Calculations on Ga3Cu3SiSe8 (P-4) with HSE06 yield a calculated band gap Eg of 1.99 eV. Calculations on Al2Ag2La (I4/mmm) (biaxial ε∥ = +0.75%, (110) plane) with r²SCAN+SOC yield a calculated band gap Eg of 0.00 eV. Calculations on tetragonal BaO2 (I4/mmm) with HSE06 yield a calculated band gap Eg of 3.80 eV. Calculations on HfLa2MgO6 (R-3) with HSE06 yield a calculated band gap Eg of 6.31 eV. With HSE06, we obtain for PdRb2SeS (C2/m) a calculated band gap Eg of 2.09 eV. Calculations on TaCo2Si3 (P-4m2) with HSE06 yield a calculated band gap Eg of 0.00 eV. Calculations on ReB2-type RuB2 (P63/mmc) with HSE06 yield a calculated band gap Eg of 0.00 eV. In experiments on RuB2 (orthorhombic layered, puckered boron honeycomb, Pmmn), the band gap is 0 eV (metallic, no gap). With HSE06+D3(BJ), we obtain for Hf2TaSe4Te2 (P3m1) a calculated band gap Eg of 0.00 eV. With HSE06, we obtain for BiLaCs2Te4 (P2/m) a calculated band gap Eg of 1.94 eV. Calculations on AlTiIrTa (F-43m) with r²SCAN+SOC (remark: not the ground state) yield a calculated band gap Eg of 0.00 eV. Calculations on wurtzite ZnO (P63mc) (+1.6% biaxial strain in the (10-10) plane) with HSE06 yield a calculated band gap Eg of 2.24 eV. In the lab, unstrained ZnO (P63mc) shows a band gap of 3.44 eV (0 K). With PBEsol+D3(BJ), we obtain for AlCdSiN3 (P21) (biaxial ε∥ = -3%, (100) plane) a calculated band gap Eg of 2.09 eV. With PBEsol+SOC, we obtain for TiGeTe (P4/nmm) a calculated band gap Eg of 0.00 eV. Calculations on MgYAgAu (I4/mmm) with optB88-vdW yield a calculated band gap Eg of 0.00 eV. Calculations on Cs2H2FCl3 (Fmm2) with r2SCAN yield a calculated band gap Eg of 5.49 eV. Calculations on Ni2Al3 (P63/mmc) with HSE06 yield a calculated band gap Eg of 0.00 eV.